Calculated properties

compound	symmetry	observed	theory	mean atomic volume [Å³ per atom]
orthorhombic Sr-Cu-Al compound SrCu₃Al₅	No. 63	-	r²SCAN	17.7
triclinic aluminum ruthenium tungsten oxide Al₇RuW₁₂O₄₈	No. 1	-	r²SCAN	15.6
monoclinic Mg₄InAl₃Cr₄S₁₆	No. 10	-	HSE06	19.2
triclinic LuBi₃Cu₄W₈O₃₂	No. 2	-	HSE06	13.3
monoclinic Ba-Ca-Bi compound Ba₂Ca₂Bi₃	No. 12	-	r²SCAN+rVV10	40.2
YCrO3	Pnma	-	r²SCAN	10.9
orthorhombic bismuth indium selenide BiInSe₃	No. 62	-	r²SCAN+rVV10	27.4
tetragonal Nb₃Si	-	volume = 16.95 Å³/atom (diffraction)	r²SCAN	17.0
triclinic hafnium zirconium carbide Hf₄ZrC₄	No. 2	-	r²SCAN	14.0
tetragonal YCr₂Si₂C	No. 123	-	r²SCAN	13.9
monoclinic barium manganese titanium oxide Ba₁₆Mn₇TiO₃₂	No. 12	-	r²SCAN+U	14.7
triclinic CoW₇(P₂O₇)₈	No. 2	-	r²SCAN+U	13.1